First-principles data

compound  space group  system  theory  result  measured
Zr3CuPd2Al3  #189  -  r²SCAN-L  DOS within ~0.2 eV of EF 0.518 states/eV per atom  -
CsAg2F3  #71  -  MS1  effective mass of electrons 0.47 mₑ  -
LaAgMg5  #123  -  r2SCAN  E_form -0.06 eV/atom  -
tungsten  #223  -  r2SCAN  DOS within ~0.4 eV of EF 0.384 states/eV per atom  -
Fr2NbSeCl5  #107  +1.5% [001] uniaxial strain  r2SCAN  ⟨ε⊥⟩ -0.434 %  -
D022 niobium trialuminide  -  -  LAK  DOS within ~0.2 eV of EF 0.135 states/eV per atom  -
beta-tin  #141  -  PBEsol  mean atomic volume 26.9 Å3/atom  volume 27.06 Å³/atom (298 K, diffraction)
Pd2Al3Sn  Pn-3m  -  PET-OMAD-S (machine-learned potential)  isotropic aggregate VS 2.510 km s⁻¹; Debye temperature derived from elastic moduli 318.4 K  -